Calculated properties

wurtzite HgS
functional: r²SCAN
V/N: 26.1 A^3/atom
experiment: HgS (F-43m): volume = 25.05 Å³/atom (diffraction)

ZrHfGe₂Si₂ in #5
functional: r²SCAN
DOS near E_F (about ±0.4 eV): 0.307 states/eV per atom

TiSnS2Se2 in Pm, sheet, 1 layer
functional: PBE+rVV10L
DOS near E_F (about ±0.2 eV): 0.182 states/eV per atom

Ga5P2As3 in R3m, C substituting for P (site 2 of 2), 1 in 8
functional: PBEsol
calculated widest band gap in the vicinity of the Fermi level: 0.724 eV
calculated HOMO-LUMO energy gap ΔE_HL: 0.000 eV
experiment: undoped GaAs0.6P0.4 (alloy, F-43m): band gap = 1.91 eV (300 K)

Sn3GeO8 in Immm, N substituting for O (site 3 of 3), 1 in 16
functional: PBE
calculated widest band gap in the vicinity of the Fermi level: 0.904 eV
calculated HOMO-LUMO energy gap ΔE_HL: 0.904 eV

TaSTe(001) surface in #119, 15.7 Å slab
functional: PBEsol
WF: 4.74 eV

rocksalt TiN(110) surface, 6.0 Å slab
functional: LDA
remark: doubtful: it includes the strain energy of another functional's geometry
specific surface energy: 3.39 J m-2

TaNbAsP in #25
functional: MACE-MPA-0 (machine-learned potential)
ΔE_f: -0.74 eV/atom

BNbO₄ in #141
functional: r²SCAN
calculated widest band gap in the vicinity of the Fermi level: 3.268 eV
calculated HOMO-LUMO energy gap ΔE_HL: 3.268 eV

Bi, (112̄0) thin film, ≈9 Å thick, Bi → Sn substitution at the outermost Bi sites
functional: PBE+SOC
calculated band-gap energy: 0.00 eV

HfThSi₂O₈ in #119, P_O (site 1 of 2), 1-in-24 replacement
functional: PBEsol
total spin magnetic moment of the cell: 1 Bohr magnetons
maximum local spin moment: 0.259 Bohr magnetons

BaAg2S2 in P-3m1
functional: PET-OMat-S+D3(BJ) (machine-learned potential)
ΔE_f: -0.94 eV/atom

WMoS₄, Ga_W in a sheet, x_Ga = 25%
functional: PBEsol
remark: doubtful: the moment doesn't fit the electron count, so bands are partly filled on this k-mesh
total spin magnetic moment of the cell: 0.556 Bohr magnetons
maximum local spin moment: 0.091 Bohr magnetons

theta-Al2O3 in C2/m, neutral O interstitial, 30-atom cell, Al-rich
functional: SevenNet-l3i5 (machine-learned potential)
defect formation enthalpy ΔH_f: 7.47 eV

Na3PS4, (001) film, about 14 Å thick (on the ordered crystal's own axes), with Se for the outermost S
functional: HSE06@PBE
ionization potential: 6.44 eV

TiSiO4 in Cmmm, (010) surface, 9.4 Å film
functional: PBE
electron affinity (EA): 6.82 eV

α-Pt₂Si(101) surface, 9.9 Å slab
functional: optB86b-vdW
calculated band-gap energy: 0.00 eV

ZrSn₂Se₅S, freestanding sheet
functional: rSCAN
ionization potential: 6.37 eV

VTaC₂(110) surface in #123, 6.5 Å slab
functional: r2SCAN+SOC
specific surface energy: 1.55 J m-2

Zr₃Ga₂ in #127, Si_Ga, 1-in-12 replacement
functional: PBEsol
length of lattice vector a: 7.264 Å
unit-cell parameter c: 3.652 Å
average distance from the dopant site to its 9 nearest neighbors: 2.771 Å
lattice volume change on a per-atom basis: -0.552 %

CaBe₂As₂(112̄0) surface in #164, 5.8 Å slab
functional: HSE06@PBE
ionization potential: 4.54 eV

SnSiS₂TeSe, freestanding sheet
functional: PBE
remark: doubtful
WF: 4.76 eV

half-Heusler ScPtSb in #216, neutral Sc_Sb, 24-atom simulation cell
functional: PBEsol
total spin magnetic moment of the cell: 1.992 Bohr magnetons
maximum local spin moment: 0.233 Bohr magnetons

Mg₃ZnO₄ in #166, neutral V_O (next to 6 Mg), 32-atom supercell, referenced to the pure elements
functional: WC
remark: doubtful: it includes the strain energy of another functional's geometry
defect formation enthalpy ΔH_f: 6.88 eV

Li₂VO₃ in #9
functional: PBE
net spin moment: 0.17 μB/atom

TiTaGe2Si2 in F222, (110) surface, 8.5 Å film
functional: PBEsol
mean nearest-neighbour (NN) spacing: 2.537 Å
film thickness (nucleus to nucleus): 7.662 Å
shortest interatomic distance: 2.492 Å

tetragonal BaO₂(110) surface in #139, 16.0 Å slab
functional: HSE06@PBE
ionization potential: 4.45 eV

anatase TiO₂(110) surface, 6.7 Å slab
functional: PBEsol
ionization potential: 6.54 eV
experiment: TiO2 (anatase, I41/amd): ionisation energy = 7.3 eV (valence band maximum relative to vacuum)

CaHgF₂I₂(112̄0) surface in #166, 5.9 Å slab
functional: PBEsol
ionization potential: 6.13 eV

tausonite (SrTiO₃)
functional: PBE+U
longitudinal wave speed c_L in a polycrystal: 8.018 km s⁻¹
transverse acoustic velocity v_T in polycrystalline form: 4.774 km s⁻¹
elastic-constant Debye temperature T_D: 679.1 K
experiment: longitudinal speed of sound = 8.029 km/s (perovskite, cubic, 298 K, Hill average of single-crystal constants, ultrasonic pulse), transverse speed of sound = 4.778 km/s (perovskite, 298 K, Hill average of single-crystal elastic constants, ultrasonic pulse), Debye temperature = 515 K (from heat capacity below 9 K, on a single crystal)

SnSi₂Ge₃ in #31, B_Si (site 1 of 2), 1-in-8 replacement
functional: PBEsol+SOC
remark: doubtful: it includes the strain energy of another functional's geometry
substitution energy: 0.79 eV

Al4P3As in P-4m2, neutral As vacancy, under +1.5% of biaxial strain in the (001) plane, 32-atom cell
functional: PBE
remark: doubtful
total spin magnetic moment of the cell: 0.998 Bohr magnetons